First-principles data

- MgGeN2 (magnesium germanium nitride) [P3m1, #156]: PBE+D3(BJ) volume 12.0 Å³ per atom
- HfVPtSe6 [P3m1, #156]: PBE+D3(BJ) formation energy -0.75 eV per atom
- GeSi13 [R3m, #160], -3% uniaxial deformation along [1-100]: Tersoff (force field) energy relative to the unstrained cell 7.908 meV/atom, uniaxial stress, positive in tension -4.105 GPa
- TiIn [P4/mmm, #123]: GGA-PBE volume 19.2 Å³ per atom
- Rb2HfF6 (rubidium hexafluorohafnate) [P-3m1, #164]: GGA-PBE static dielectric constant 9.6
- face-centered cubic platinum, 4 GPa: rev-vdW-DF2 volume 15.3 Å³ per atom; vs experiment: Pt (Fm-3m) at ambient pressure: volume 15.09 Å³/atom (diffraction)
- TiMo2PtS8 [P3m1, #156], -1% (0001) biaxial strain: PBE+D3(BJ) lattice constant a 3.195 Å, lattice constant c 23.65 Å, density 5.489 g/cm³, mean distance to the nearest neighbour 2.401 Å, shortest distance from Pt to its first shell of neighbours 2.344 Å, longest distance from Pt to its first shell of neighbours 2.500 Å
- dolomite-type SrB2SnO6 [R-3, #148]: HSEsol theoretical band gap 5.26 eV
- Zr2Ti2VN5 [R-3m, #166], -1.6% (0001) biaxial strain: SevenNet-0 (machine-learned potential) energy relative to the unstrained cell 5.038 meV/atom, mean in-plane stress, positive in tension -4.865 GPa
- CdZnSe2 [P3m1, #156]: r²SCAN shear modulus (Hill average) 20.35 GPa, Young's modulus (Hill average) 54.51 GPa, elastic constant C11 81.93 GPa, elastic constant C12 43.75 GPa, elastic constant C13 37.94 GPa
- Zn2NCl [P3m1, #156], +3% (0001) biaxial strain: PBE+D3(BJ) strain normal to the (0001) plane -1.542 %
- In3Cu5O4 [Cm, #8]: SevenNet-0 (machine-learned potential) (remark: without LO-TO splitting) highest zone-center phonon 660 cm⁻¹